Crystal & Space group & Case & Functional & Result & lab value \\
\hline
cubic calcium zirconate & Pm$\bar{3}$m, #221 & - & GW (G0W0@PBEsol) & computed band gap 5.0 eV & - \\
hexagonal lanthanum oxide & P$\bar{3}$m1, #164 & - & PW91 & volume 17 Å³/atom & La2O3 (Ia-3): volume = 18.62 Å³/atom (diffraction) \\
ordered MoS$_{0.5}$Se$_{1.5}$ & Pmn2$_1$, #31 & -1.6% biaxial strain in the (001) plane & optB88-vdW & hole mass (harmonic mean over directions) 0.991 m_e & - \\
hessite (silver telluride) & - & - & PBEsol & volume 22 Å³/atom & volume = 22.61 Å³/atom (diffraction) \\